Simulation summary

HSE06@PBE gives Ga₂TeSe [P3m1, No. 156] (+1.6% (0001) biaxial strain, out-of-plane dimension fixed) a theoretical smallest direct gap of 0.686 eV. When GaTe0.5Se0.5 (alloy, monoclinic, C2/m) is measured, the band gap is 1.8 eV (nanostructure, photoluminescence).